DFT results

Calculations on a (110)-oriented Ca1 Ge1 Sr1 surface [F$\bar{4}$3m] (thickness t = 13.0 Å) with HSEsol yield a theoretical E$_g$ (direct) of 0.609 eV. With HSE06, we obtain for ordered PbSe$_{0.5}$Te$_{0.5}$ [Pmmn] a theoretical E$_g$ (direct) of 0.886 eV. As measured, PbSe0.5Te0.5 (alloy, Fm-3m) has a band gap of 0.3 eV (300 K, optical gap). Calculations on a (010) surface slab of As1 Mg1 P1 Si1 (approximately 8 Å in thickness, {110}-oriented in the parent tetragonal frame, antimony in place of the outermost arsenic) with PBEsol yield a theoretical E$_g$ (direct) of 0.803 eV. Calculations on Mg3 Mo1 N4 [C2/m] with HSE06 yield a theoretical E$_g$ (direct) of 3.433 eV. With HISS, we obtain for a (010)-oriented ordered Cd$_{0.5}$Hg$_{0.5}$Se surface [Cm] (thickness t = 4.3 Å) a theoretical E$_g$ (direct) of 2.547 eV. With SCAN+rVV10, we obtain for a (11$\bar{2}$0)-oriented ordered Cd$_{0.4}$Hg$_{0.6}$S$_{0.4}$Te$_{0.6}$ surface [R3m] (thickness t = 8.8 Å) a theoretical E$_g$ (direct) of 1.053 eV. Calculations on a (010)-oriented Cs2 Na1 O4 V1 surface [P2$_1$/m] (thickness t = 6.1 Å) with HSE03+SOC yield a theoretical E$_g$ (direct) of 4.536 eV. Calculations on an atomically thin sheet of Cl2 O2 W1 [Cc] (3L) with HSE12s yield a theoretical E$_g$ (direct) of 3.288 eV. In the lab, bulk Cl2 O2 W1 (Cc) shows a band gap of 2.8 eV (UV-vis diffuse reflectance). With HSE06, we obtain for Ag2 Au1 S4 V1 [I$\bar{4}$2m] (remark: doubtful) a theoretical E$_g$ (direct) of 1.237 eV. Calculations on a (110) surface slab of Ca1 Sn1 Sr1 (~11 Å thick, outermost Ca replaced by Pb) with HSE06 yield a theoretical E$_g$ (direct) of 0.301 eV. With MS1, we obtain for a (010)-oriented Cu1 Ga1 Se3 Zn1 surface [Cm] (thickness t = 7.9 Å) a theoretical E$_g$ (direct) of 1.467 eV. Calculations on a (010)-oriented Cu2 Hg1 S3 Se1 Si1 surface [Cm] (thickness t = 7.8 Å) with MS0 yield a theoretical E$_g$ (direct) of 1.308 eV. With HSE06, we obtain for Al3 As5 B1 In1 [R3m] a theoretical E$_g$ (direct) of 0.275 eV. With LDA (VWN), we obtain for the (100) surface of AgIBr2 [C2/m] (7.4 Å film) a theoretical E$_g$ (direct) of 0.539 eV. Calculations on BiCoO3 [Pnma] with HSE12+SOC yield a theoretical E$_g$ (direct) of 2.357 eV. Calculations on the (11-20) surface of InAl3P2Sb2 [P3m1] (4.2 Å film) with HSE06 yield a theoretical E$_g$ (direct) of 2.547 eV. Calculations on the (010) surface of In4NP2As [Cm] (6.0 Å film) with PBEsol yield a theoretical E$_g$ (direct) of 0.718 eV. With HSE12s, we obtain for F5 K2 Na1 O1 Ti1 [I4mm] a theoretical E$_g$ (direct) of 6.669 eV. Calculations on a (110)-oriented In2 N4 Sc1 Y1 surface [P4mm] (thickness t = 9.4 Å) with HSE12s yield a theoretical E$_g$ (direct) of 1.918 eV. With HSE12, we obtain for a (11$\bar{2}$0)-oriented ordered Cd$_{0.75}$Zn$_{0.25}$S$_{0.25}$Te$_{0.75}$ surface [R3m] (thickness t = 11.0 Å) a theoretical E$_g$ (direct) of 2.353 eV. Calculations on Cl1 Sb1 Se1 [P2$_1$/m] with r2SCAN+D3(BJ) (remark: doubtful: it relaxed to a cell whose proportions differ from the given one's by over 8%) yield a theoretical E$_g$ (direct) of 1.122 eV. Calculations on an atomically thin sheet of S2 Sb6 Se2 Te5 [C2/m] (2L) with HISS yield a theoretical E$_g$ (direct) of 1.002 eV. Calculations on Ag2 Ge1 S2 Te1 [Imm2] with HISS yield a theoretical E$_g$ (direct) of 1.391 eV. Calculations on a (010)-oriented Al2 O3 surface [P2$_1$/c] (thickness t = 6.0 Å) with HSE12s yield a theoretical E$_g$ (direct) of 5.875 eV. Measurements on bulk Al2 O3 (sapphire, R-3c) find a band gap of 8.86 eV (perpendicular orientation).